First-principles data

| Formula | Space group | Case | measured | Functional | Remark | Computed E_g [eV] |
|---|---|---|---|---|---|---|
| RhNiSi4 | R-3m | - | - | DFT (PBEsol) | - | 0.00 |
| CaHg | - | (110) film, about 10 Å thick | - | WC | - | 0.00 |
| RbTlTaSBr5 | #44 | - | - | WC | - | 1.57 |
| Mg-Zr-Ti compound MgZr3Ti2 | #123 | - | - | HSE06 hybrid DFT | - | 0.00 |
| (1 0 0) niobium tetratelluride surface | #124 | 6.5 Å film | bulk NbTe4 (P4/mcc): band gap = 0 eV (metallic, no gap) | BEEF-vdW | - | 0.00 |
| Ta-Nb compound Ta10Nb | #12 | (0 0 1) surface, 14.2 Å film | - | DFT (PBEsol) | - | 0.00 |
| HfTaSe2Te2 | #8 | freestanding sheet, 3 layers | - | rVV10 | - | 0.00 |
| Nb-Pd compound NbPd2 | #139 | - | - | HSEsol | - | 0.00 |
| (1 0 0) CaNiPN surface | #129 | 5.4 Å film | - | HSE06 hybrid DFT | - | 0.00 |
| copper bismuth sulfide CuBiS2 | #166 | (11-20) surface, 10.4 Å film | bulk CuBiS2 (Pnma): band gap = 1.65 eV | WC | - | 0.54 |
| Co-Ni compound CoNi2 | #15 | (1 1 0) surface, 10.6 Å film | - | HSE06 hybrid DFT | - | 0.00 |
| strontium tin sulfide Sr2SnS3 | #15 | (0 0 1) surface, 11.9 Å film | - | HISS | - | 2.70 |
| Hf-Mn compound Hf4Mn | #87 | (1 1 0) surface, 10.9 Å film | - | vdW-DF-cx | - | 0.00 |
| Sc-Au-Zn-Al compound ScAuZnAl | - | (110) thin film, about 9 Å thick, with Hg for the outermost Zn | - | rMS-RPBEl | - | 0.00 |
| ScRuIn | P-62m | (10-10) surface, 10.9 Å film | - | r2SCAN meta-GGA | - | 0.00 |
| potassium tantalum nitride KTaN2 | #122 | - | KTaN2 (Pbca): band gap = 2.5 eV (powder, diffuse reflectance) | SCAN+rVV10 | - | 3.00 |
| Nb-W-Rh-Ni compound NbWRh2Ni4 | #65 | - | - | HSE06 hybrid DFT | - | 0.00 |
| ErCrO4 | I41/a | (001) surface, 5.6 Å film | - | HSE06 hybrid DFT | doubtful | 2.05 |
| Sr2Ni4GeSi | P-3m1 | (10-10) surface, 10.5 Å film | - | HISS | - | 0.00 |
| Zr-Ru-Al compound ZrRuAl | #189 | (10-10) surface, 8.4 Å film | - | DFT (PBEsol) | - | 0.00 |
| BaGeAs2 | #122 | - | - | PBEsol+D3(BJ) | - | 0.00 |
| (1 1 0) half-Heusler MgCuSb surface | - | 4.4 Å film | - | r2SCAN meta-GGA | - | 0.00 |
| Ti12CuNi3 | I4/mmm | - | - | HSE06 hybrid DFT | - | 0.00 |
| Y-Ti-Sn compound YTi6Sn4 | #166 | (10-11) surface, 9.6 Å film | - | HSE06 hybrid DFT | - | 0.00 |